Formula & Symmetry & System & Functional & Result & expt. \\
\hline
InGa2S4 & Fd-3m, No. 227 & - & r2SCAN & shear modulus μ 12.6 GPa; elastic modulus (E) 35.7 GPa & - \\
CdAl4As4S & Cm, No. 8 & - & HSE06 & computed Eg (direct) 1.06 eV & - \\
YCo9Si2 & I41/amd, No. 141 & - & r2SCAN & bulk modulus 164 GPa & - \\
Ca10V6O25 & P-6 & - & r2SCAN & net magnetization 0.00 μ_B/atom & - \\
RbNb6Se8 & P-3, No. 147 & - & r2SCAN+rVV10 & bulk modulus 90 GPa & - \\
RbH3P2O6 & P-1 & - & r2SCAN+rVV10 & net magnetization 0.00 μ_B/atom & - \\
CaAl2O4 & P21/m & (102) surface & r2SCAN+rVV10 & E_surf 1.49 J m-2 & - \\
Ac2Hg5 & Ibam, No. 72 & - & r2SCAN & E_f -0.51 eV per atom & - \\
Cd2ZnS3 & Imm2, No. 44 & - & HSE06 & cell volume per atom 23.5 Å3/atom & - \\
CaCuIn5 & P4/mmm, No. 123 & - & r2SCAN, harmonic & minimum optical phonon frequency at q = 0 (r2SCAN, imaginary given as negative) 57 cm^-1; largest vibrational wavenumber at the Brillouin-zone centre (r2SCAN, LO shift omitted) 193 cm^-1; minimum r2SCAN phonon frequency at cell-doubling zone-boundary points (negative if imaginary) 29 cm^-1; r2SCAN imaginary soft-mode frequency (most negative value, 0 if none) 0 cm^-1; highest r2SCAN phonon frequency 195 cm^-1; average phonon frequency ⟨ω⟩ calculated with r2SCAN 103 cm^-1 & - \\
Zr3Cu4Si2 & P-62m & - & PBEsol & resistivity of a square wire of width 8 nm at 300 K 102.2 μΩ·cm & - \\
TaSbO5 & C2/c, No. 15 & (11-2)-oriented surface & r2SCAN+rVV10 & valence band maximum below the vacuum level 6.87 eV & - \\
ordered Mg0.5Hg0.5Se & P-4m2, No. 115 & - & HSE06 & computed energy band gap 1.51 eV & - \\
AuCu3-type ThSn3 & - & (110)-oriented surface & r2SCAN+rVV10 & E_surf 0.98 J m-2 & - \\
MgB7 (magnesium heptaboride) & Imma, No. 74 & - & HSE06 & computed energy band gap 2.16 eV & band gap = 1.9 eV (single crystal, UV-vis spectroscopy) \\
Mn3Si (trimanganese silicide) & I-4, No. 82 & (100)-oriented surface & r2SCAN & E_surf 1.75 J m-2 & - \\
AgGaGeS4 (AGGS) & P1, No. 1 & - & r2SCAN & κL along a at 300 K (BTE, r2SCAN) 0.44 W m⁻¹ K⁻¹; b-axis κl at T = 300 K obtained by solving the BTE with the r²SCAN functional 0.29 W m⁻¹ K⁻¹; κL along c at 300 K (r2SCAN-BTE) 0.39 W m⁻¹ K⁻¹; Λ50 at 300 K (phonon BTE, r2SCAN) 1.8 nm; direction-averaged phonon thermal conductivity of the isotopically pure crystal at 300 K from the Boltzmann transport equation with r2SCAN 0.38 W m⁻¹ K⁻¹; relative weight of four-phonon processes in the scattering of heat-conducting phonons at 300 K (r2SCAN Boltzmann transport) 21.0 % & AgGaGeS4 (Fdd2): thermal conductivity = 0.399 W/(m K) (single crystal, 298 K) \\
MoO3 (molybdenum(VI) oxide) & Pbcn, No. 60 & (100)-oriented surface & PBEsol & E_surf 0.50 J m-2 & - \\
KNa2Sb & Fm-3m, No. 225 & (111)-oriented surface & r2SCAN+rVV10 & E_surf 0.40 J m-2 & - \\
ordered Hg0.25Cd0.75Te & P-43m, No. 215 & temperature: 300 & r2SCAN & r2SCAN Boltzmann-transport lattice thermal conductivity κl along the best-conducting direction at 300 K 1.46 W m⁻¹ K⁻¹; direction-averaged phonon thermal conductivity of the isotopically pure crystal at 300 K from the Boltzmann transport equation with r2SCAN 1.46 W m⁻¹ K⁻¹; relative weight of four-phonon processes in the scattering of heat-conducting phonons at 300 K (r2SCAN Boltzmann transport) 31.0 %; Λ50 at 300 K (phonon BTE, r2SCAN) 23.3 nm; κL along a at 300 K (BTE, r2SCAN) 1.46 W m⁻¹ K⁻¹; b-axis κl at T = 300 K obtained by solving the BTE with the r²SCAN functional 1.46 W m⁻¹ K⁻¹ & - \\
LaInS3 & Pnma, No. 62 & - & r2SCAN & computed energy band gap 1.34 eV & - \\
Na3Zn2SbO6 & C2/m, No. 12 & temperature: 300 & Boltzmann equation in r2SCAN & average κL at 300 K (BTE, r2SCAN) 5.12 W m⁻¹ K⁻¹; minimum principal component of κph(300 K) from the BTE at the r²SCAN level 4.13 W m⁻¹ K⁻¹; r2SCAN Boltzmann-transport lattice thermal conductivity anisotropy (highest/lowest direction) at 300 K 1.38; mode-averaged phonon linewidth normalized by frequency at 300 K with the r2SCAN meta-GGA 3.2 %; wave-like tunneling fraction of the lattice thermal conductivity at 300 K calculated with r2SCAN 8.27 % & - \\
GaGeS3 & P-31m, No. 162 & - & ensemble Monte Carlo (on r2SCAN's valleys corrected by HSE06) & electron drift velocity reduction from E_peak to 2E_peak 34 %; maximum electron drift velocity 1.38 10⁷ cm/s; field required for 90% of maximum electron velocity 44 kV/cm; electron mobility parallel to the electric field (Monte Carlo) 380 cm² V⁻¹ s⁻¹; electric field at peak electron drift velocity 59 kV/cm; average carrier energy for electrons under a 100 kV/cm applied field 0.380 eV & - \\
B2 CaHg & - & - & r2SCAN & cell volume per atom 26.5 Å3/atom & - \\